DFT results

Calculations on La2CoNiO5 (P-1) with HISS yield a largest single-site spin moment (m_max) of 2.634 μ_B.
Calculations on Mg4Ru2AlIn (C2/m) with PBEsol yield a volume per atom of 18.2 Å^3/atom.
Calculations on LiGaMn2O6 (R3) with N12 (remark: doubtful: it includes the strain energy of another functional's geometry) yield a heat of formation of -1.72 eV per atom.
With HSE06, we obtain for a (010)-oriented Ta4NbGe3 surface (I4/mcm) (10.1 Å thick) a computed energy band gap of 0.00 eV.
Calculations on PtAg5 (C2/m) with PET-OMAD-S (machine-learned potential) yield a volume per atom of 16.3 Å^3/atom.
Calculations on a neutral vacancy on the Cu sublattice in CaZrCu2 (P4/mmm) (32 atoms per supercell, pure elements as reference) with HSE06 (remark: doubtful: it includes the strain energy of another functional's geometry) yield a formation energy of 0.97 eV.
Calculations on a (100)-oriented CsCaMnCl6 surface (C2) (13.8 Å thick) with HSE06 yield a specific surface energy of 0.13 J/m^2.
With PET-MAD-S 1.6 (machine-learned potential), we obtain for substitutional Ga on the Zn site in BeZnSi2As4 (I-4) (sublattice concentration 1/4) a substitution energy E_sub of 0.21 eV.
With r²SCAN+rVV10, we obtain for CuSe2 (P6_3/mmc) a volume per atom of 20.4 Å^3/atom. In experiments on CuSe2 (Pnnm), the volume is 19.43 Å³/atom (diffraction).
With PBEsol, we obtain for EuCrO4 (I41/amd) a largest single-site spin moment (m_max) of 6.380 μ_B.
With r2SCAN, we obtain for a neutral As-on-Al antisite defect (site 1 of 3) in GaAlAsSb (P1) (36 atoms per supercell, pure elements as reference) a formation energy of 2.24 eV.
Calculations on a (010)-oriented Mo2Co3Si4 surface (Imm2) (11.6 Å thick) with optPBE-vdW yield a vacuum work function of 4.75 eV.